Simulation summary

Calculations on GaAl2InO6 (space group Cm) with MACE-MPA-0 (machine-learned potential) yield a vt (polycrystal) of 3.264 km/s and an elastic Debye temperature θD of 491.0 K.

Calculations on a (001) slab of Ti2VC3 (space group Immm) (slab thickness = 18.0 Å) with r2SCAN meta-GGA (remark: doubtful: it includes the strain energy of another functional's geometry) yield an E_surf of 3.7 J/m².

With r2SCAN meta-GGA, we obtain for the (010) surface of diaspore (HAlO2) (space group Pnma) (7.1 Å film) a CBM depth below vacuum of 2.2 eV.

Calculations on a neutral carbon vacancy (V_C) (next to 2 Ta and 4 Ti) in TiTaC (space group Imma) (24-site supercell, all Δμ = 0 relative to the elemental phases) with DFT (PBEsol) yield a formation energy E_f of 2.7 eV.

Calculations on the (100) surface of PdNiGe (space group P4/nmm) (9.0 Å film) with DFT (PBEsol) yield a mean nearest-neighbour distance of 2.379 Å, a film thickness (nucleus to nucleus) of 7.270 Å and a separation of the closest pair of atoms of 2.323 Å.

Calculations on B2 PtAl (space group Pm-3m) with MEAM (force field) yield a mean atomic volume of 14 Å3/atom.

With r2SCAN meta-GGA, we obtain for Sr2CaMoO6 (space group Fm-3m) a mean atomic volume of 14 Å3/atom. In experiments on Sr2CaMoO6 (P21/c), the volume is 13.79 Å³/atom (diffraction).

With r2SCAN+rVV10, we obtain for a neutral sodium vacancy (V_Na) (site 4 of 7) in Na7Al3O8 (space group P-1) (supercell of 36 atoms) a M_tot per cell of 1 μ_B and a largest local spin magnetic moment μ_spin of 0.232 μ_B.

Calculations on the (010) surface of NiCuAl (space group Imm2) (5.0 Å film) with DFT (PBE) yield an E_surf of 1.8 J/m².

Calculations on a (110) slab of NiFe (space group P4/mmm) (slab thickness = 3.4 Å) with DFT (PBEsol) yield a density of states within about 0.2 eV of the Fermi energy of 1.364 states/eV per atom, a spin polarization near EF of -68.01 % and a largest local spin magnetic moment μ_spin of 2.819 μ_B.

Calculations on an ultrathin sheet of 2H beta-gallium selenide (4-layer) with DFT-LDA yield a valence band maximum below the vacuum level of 5.4 eV. Experimentally, GaSe (P-6m2) has an ionisation energy of 5.4 eV (ultraviolet photoemission in ultrahigh vacuum).

With DFT (PBEsol), we obtain for a neutral Ta-on-Ti antisite in TiTaSi2 (space group P-6m2) (36-atom cell, from the pure elements) (remark: doubtful) a formation energy E_f of 0.4 eV.